Compound & Symmetry & experiment & Theory & Result \\
\hline
NbOsSn & F$\bar{4}$3m, no. 216 & - & PBEsol, fully quasi-harmonic & full-QHA α$_V$/3 at 300 K (PBEsol) 7.2 ppm/°C \\
chalcopyrite MgSiP$_2$ & - & band gap 2.34 eV (chalcopyrite, UV-vis-NIR transmittance) & HSE & computed band gap E$_g$ 2.00 eV \\